First-principles data

- ZrCuTlSe₃ (space group Cmcm, no. 63): HSE06 magnetization M 0.0 μB per atom
- Cs2Mo3O10 (space group C2/c): r²SCAN magnetization M 0.0 μB per atom
- CuRu₂Li₃Si₂ (space group R-3m, no. 166): PBEsol magnetization M 0.0 μB per atom
- PbP₂F₁₂ (space group P-4m2, no. 115): r²SCAN+rVV10 magnetization M 0.0 μB per atom
- Li3NHBr (space group R3m): r²SCAN magnetization M 0.0 μB per atom
- SnPbBa (space group P3m1, no. 156): r²SCAN magnetization M 0.0 μB per atom
- AgBr (space group P4/nmm): HSE06+D3 magnetization M 0.0 μB per atom
- Zn₂SbI (space group Pna2₁, no. 33): r²SCAN magnetization M 0.0 μB per atom
- SrGeSeS (space group Pmc2₁, no. 26): r²SCAN+rVV10 magnetization M 0.0 μB per atom
- Cd₂LiSbTe (space group R3m, no. 160): r²SCAN magnetization M 0.0 μB per atom
- Y₃GeC (space group Pm-3m, no. 221): r²SCAN+rVV10 magnetization M 0.0 μB per atom
- monoclinic MgBa₂Si₂O₇: r²SCAN magnetization M 0.0 μB per atom
- CsKLiGaF6 (space group P4/nmm): r²SCAN magnetization M 0.0 μB per atom
- WTiLi₂O₆ (space group R3, no. 146): HSE06 magnetization M 0.0 μB per atom
- TcTaSr₂O₆ (space group Fm-3m, no. 225): PBEsol magnetization M 0.2 μB per atom
- Tl2ZrTeO6 (space group Fm-3m): r²SCAN magnetization M 0.0 μB per atom
- Ag2SeO3 (space group P31m): r²SCAN+rVV10 magnetization M 0.0 μB per atom
- Ti5C3O2 (space group R-3m): r²SCAN+rVV10 magnetization M 0.0 μB per atom
- VO(OH)2 (space group Ima2): r²SCAN+D4 magnetization M 0.0 μB per atom
- B1 YP: r²SCAN+rVV10 magnetization M 0.0 μB per atom
- CoNb₂B₂ (space group P4/mbm, no. 127): r²SCAN magnetization M 0.4 μB per atom
- Hg₄LuCs (space group P6/mmm, no. 191): r²SCAN magnetization M 0.0 μB per atom
- MoTa₂B₄ (space group Immm, no. 71): r²SCAN magnetization M 0.0 μB per atom
- WNb (space group P4/nmm, no. 129): r²SCAN magnetization M 0.0 μB per atom
- ScNbC2 (space group R-3m): r²SCAN magnetization M 0.0 μB per atom
- AlYSe₃ (space group Pm, no. 6): r²SCAN+rVV10 magnetization M 0.0 μB per atom
- L12 Pd₃Fe (space group Pm-3m, no. 221): r²SCAN magnetization M 1.1 μB per atom; vs experiment: saturation moment per atom = 1.147 μB (experimental moment per unit cell)
- BaHBO₂ (space group P2₁/c, no. 14): r²SCAN magnetization M 0.0 μB per atom
- CsTl2Cl3 (space group P-3m1): r²SCAN magnetization M 0.0 μB per atom
- Cs2Pb2Te3 (space group R32): r²SCAN magnetization M 0.0 μB per atom
- CuY₂Si₃ (space group P6/mmm, no. 191): r²SCAN magnetization M 0.0 μB per atom
- TiO2 (space group P2/m): r²SCAN magnetization M 0.0 μB per atom